Computed values

* TaCaN2 (space group R-3m), (10-10) facet, 5.4 Å thick film: rev-vdW-DF2 work function φ 3.80 eV
* CuFeI4 (space group C2), neutral I vacancy (site 2 of 2), 36-atom cell, from the pure elements: MACE-MPA-0 (machine-learned potential) defect formation enthalpy ΔH_f 1.21 eV
* γ-InSe (space group R3m), sheet, 2 layers: LDA conduction band minimum below the vacuum level 4.87 eV [measured: InSe (layered, R3m): electron affinity 4.45 eV (few layers)]
* SnIn4Ag3Sr2 (space group P-4m2), Sn_In^{0} defect (site 1 of 3), 30-atom cell, μ_i = μ_i(pure element): PET-MAD-S 1.6 (machine-learned potential) defect formation enthalpy ΔH_f -0.02 eV
* Cu2Au8Mn (space group C2/m): BEEF-vdW (remark: doubtful: it includes the strain energy of another functional's geometry) ΔE_f 0.01 eV/atom
* Ni7PdGe2Si6 (space group Pm): HSE06 D(E) averaged from about 0.4 eV below to about 0.4 eV above E_F 0.223 states/eV per atom
* Ge9C, (010) thin film, t ≈ 8 Å, outermost Ge atoms replaced with Si: PBEsol mean nearest-neighbour distance 2.243 Å, vertical height h between the lowest and highest atoms 6.798 Å, distance from a substituted site to the nearest host atom in the film 2.406 Å
* In3Se4 (space group P-43m): PBEsol+D3(BJ) bulk modulus B 25 GPa